Hg on the Na site (Hg_Na) in rock-salt sodium bromide (space group Fm-3m, no. 225) (1 in every 16 substituted) was studied in PBEsol, where its total spin moment ms of the cell equals 0.926 Bohr magnetons and its maximum local spin moment equals 0.334 Bohr magnetons.
Pt3Ta(100) (space group Pmmn, no. 59) (9.1 Å thick) was studied in PBEsol, where its WF equals 5.1 eV.
B2Co2FeNi (space group Cm, no. 8) was studied in PET-OMat-S (machine-learned potential), where its Voigt–Reuss–Hill shear modulus equals 109.5 GPa, its Hill-averaged Young's modulus equals 287.4 GPa, its Γ-point frequency of the computational cell's topmost phonon branch equals 518.1 cm⁻¹ and its enthalpy of mixing ΔH_mix from the Fmm2 end members Fe3NiB2 and Co3NiB2 equals -1.127 meV per atom.
Within PET-MAD-S 1.6 (machine-learned potential), P on the Te site (P_Te) (site 3 of 6) in a sheet of BiSb3Te6 (1 in every 18 substituted) is found to have a substitution energy of 0.9 eV.
Within PBEsol, neutral antisite Sn on the S sublattice (Sn_S) in PbSSnTe (space group R3m, no. 160) (cell size N_atoms = 28) is found to have a mean outward displacement of first-shell atoms from the defect site of 0.091 Å and a maximum host-atom displacement of 0.175 Å.
SSeW (space group P-6m2, no. 187) was studied in HSE06@PBE, where its calculated widest band gap in the vicinity of the Fermi level equals 1.023 eV and its calculated energy gap between occupied and unoccupied states equals 1.023 eV. Experimentally, SSeW (P3m1) has an optical gap of 1.9 eV (film, 1 layer, 0 K, photoluminescence).
Neutral interstitial Ba (Ba_i) in ordered BaZr0.5Ti0.5O3 (space group Amm2, no. 38) (cell size N_atoms = 30) was studied in PBE+U, where its calculated widest band gap in the vicinity of the Fermi level equals 2.239 eV and its calculated energy gap between occupied and unoccupied states equals 0.000 eV. Measurements on undoped BaZr0.5Ti0.5O3 (alloy, Pm-3m) find a band gap of 3.3 eV (diffuse reflectance).
Within PBE, a neutral N interstitial in TaNbP4 (space group Cm) (36-atom cell, from the pure elements) (remark: doubtful: it includes the strain energy of another functional's geometry) is found to have an E_f of 2.4 eV.
Within LDA, ordered Ga0.5Al0.5P(11-20) (space group P3m1, no. 156) (11.5 Å thick) is found to have an E_vac − E_VBM of 5.7 eV.
dhcp cobalt was studied in MACE-MPA-0 (machine-learned potential), where its average volume per atom equals 11 Å3/atom. Experiment gives Co (Fm-3m) a volume of 11.13 Å³/atom (291 K, diffraction).
Nb3V(100) (space group Pmma, no. 51) (4.8 Å thick) was studied in PET-OMat-S (machine-learned potential), where its surface formation energy equals 2.1 J/m².
Within PBEsol, the (100) surface of Ta2Nb3WC6 (space group C2/m) (14.1 Å film) is found to have an electronic density of states near the Fermi level (within about 0.2 eV) of 0.388 states/eV per atom.
Within PET-OMat-S (machine-learned potential), PtLiAgH2 (space group C2/c) (remark: doubtful: the cell and its end members may not have kept one structure) is found to have an enthalpy of mixing ΔH_mix from the Immm end members PtAg2H2 and PtLi2H2 of -1.674 meV per atom.
Within r2SCAN, wurtzite cadmium(II) oxide(11-20) (space group P6_3mc, no. 186) (5.5 Å thick) is found to have an E_vac − E_VBM of 5.9 eV.
Within r2SCAN+D3(BJ), a 2D slab of tetragonal stannous oxide (number of layers: 2) is found to have an average nearest-neighbor distance ⟨dNN⟩ of 2.222 Å, a vertical distance between the top and bottom atoms of 7.200 Å and a mean interlayer distance of 4.862 Å.
CsRb3H4 (space group Pm-3m) was studied in SevenNet-0+D3(BJ) (machine-learned potential), where its average volume per atom equals 28 Å3/atom.
Within LDA, a 2D slab of SSeTa (space group R3m, no. 160) (number of layers: 3) is found to have an electronic density of states near the Fermi level (within about 0.2 eV) of 0.666 states/eV per atom.
Within HSE06@PBE, MoSSe (space group P6_3mc, no. 186) is found to have a calculated lowest direct bandgap of 2.206 eV.
N substituting for O (site 1 of 2) in GeSiO4 (space group C2221) (12.5% N) was studied in PBEsol, where its total spin moment ms of the cell equals 1 Bohr magnetons and its maximum local spin moment equals 0.541 Bohr magnetons.
Hf5Sc(10-10) (space group P-62m, no. 189) (4.8 Å thick) was studied in PBEsol, where its WF equals 3.5 eV.
Within r2SCAN, Si2TiV (space group Pmmm, no. 47) is found to have a cell length a of 3.443 Å, a b lattice parameter of 3.758 Å and a cell length c of 4.192 Å.
PdPtTe4 (space group P2_1/c, no. 14) was studied in PET-MAD-S 1.6+D3(BJ) (machine-learned potential), where its B0 equals 77 GPa.
NiPtSi2Ti2(010) (space group Pmc2_1, no. 26) (7.2 Å thick) was studied in PET-OMat-S+D3(BJ) (machine-learned potential), where its surface formation energy equals 3.0 J/m².
P substituting for S (site 2 of 4) in WMoS2Se2 (space group Pm) (12.5% P) was studied in r2SCAN+D3(BJ), where its cell length a equals 5.619 Å, its b lattice parameter equals 3.246 Å, its cell length c equals 12.59 Å, its mean distance between the dopant and its 3 nearest neighbours equals 2.389 Å and its relative variation of the volume per atom equals -0.512 %.